Calculated properties

Q: What does HSE06 give for LiTl$_{2}$NbS$_{4}$ (space group Fddd, No. 70)?
A: The theoretical least direct gap is 2.96 eV, the theoretical band gap with spin-orbit coupling is 2.74 eV and the theoretical least direct gap with spin-orbit coupling is 2.88 eV.

Task: estimate the HSE06 result for KSeO$_{3}$F (space group P-3m1, No. 164).
Answer: theoretical least direct gap 5.68 eV and theoretical band gap with spin-orbit coupling 5.68 eV

Q: What does HSE06 give for KOH·4H2O (space group P21/c)?
A: The theoretical least direct gap is 6.73 eV and the theoretical band gap with spin-orbit coupling is 6.67 eV.

Task: estimate the GW (G0W0@r²SCAN) result for Ba$_{3}$Hf$_{2}$O$_{7}$ (space group I4/mmm, No. 139).
Answer: theoretical least direct gap 5.80 eV, quasiparticle weight at valence top 0.76, quasiparticle weight at conduction bottom 0.85, theoretical band gap with spin-orbit coupling 5.67 eV and theoretical least direct gap with spin-orbit coupling 5.72 eV

Task: estimate the HSE06 result for LaGdCu$_{2}$O$_{2}$Te$_{2}$ (space group P4mm, No. 99).
Answer: theoretical least direct gap 2.13 eV and theoretical band gap with spin-orbit coupling 1.93 eV

Task: estimate the HSE06 result for Ba$_{3}$H$_{5}$Br (space group Cmcm, No. 63).
Answer: theoretical least direct gap 3.75 eV and theoretical band gap with spin-orbit coupling 3.56 eV

Measurements on CuIn5Te8 (alloy, I-42m) find a band gap of 0.94 eV (UV-vis absorption).
Task: estimate the HSE06 result for CuIn$_{5}$Te$_{8}$ (space group C2, No. 5).
Answer: theoretical least direct gap 0.97 eV, theoretical band gap with spin-orbit coupling 0.78 eV and theoretical least direct gap with spin-orbit coupling 0.78 eV

Q: What does HSE06 give for barium hydroxybromide (space group Pnma, No. 62)?
A: The theoretical least direct gap is 5.75 eV and the theoretical band gap with spin-orbit coupling is 5.67 eV.

Q: What does r2SCAN give for Ra$_{3}$CdSi$_{2}$O$_{8}$ (space group P-3m1, No. 164)?
A: The theoretical least direct gap is 4.18 eV and the theoretical band gap with spin-orbit coupling is 4.03 eV.

Q: What does GW (G0W0@r²SCAN) give for strontium magnesium tantalate (space group P-3m1, No. 164)?
A: The theoretical least direct gap is 5.84 eV, the quasiparticle weight at valence top is 0.77, the quasiparticle weight at conduction bottom is 0.82, the theoretical band gap with spin-orbit coupling is 5.51 eV and the theoretical least direct gap with spin-orbit coupling is 5.76 eV.

Task: estimate the HSE06 result for SnP$_{7}$ (space group P2$_{1}$/c, No. 14).
Answer: theoretical least direct gap 1.39 eV, theoretical band gap with spin-orbit coupling 1.02 eV and theoretical least direct gap with spin-orbit coupling 1.38 eV

Task: estimate the r²SCAN+rVV10 result for Fr2NaInBr6 (space group Fm-3m).
Answer: theoretical least direct gap 2.45 eV, theoretical band gap with spin-orbit coupling 2.35 eV and theoretical least direct gap with spin-orbit coupling 2.35 eV